In₂Mn₅C₃ in R3̄m / DFT (PBE) / maximum local spin moment: 2.370 Bohr magnetons
Li₄VH₄ in I4/m / DFT (PBEsol) (remark: not the ground state) / maximum local spin moment: 2.224 Bohr magnetons
BaFe₂P₂O₈ in P1̄ / revTPSS / maximum local spin moment: 3.573 Bohr magnetons [experiment: BaFe2P2O8 (R-3): ordered moment 5 μB (for Fe, powder neutron diffraction)]
RbVF₃ in P6₃/mmc / DFT (PBEsol) (remark: doubtful: it relaxed to a cell whose proportions differ from the given one's by over 8%) / maximum local spin moment: 2.179 Bohr magnetons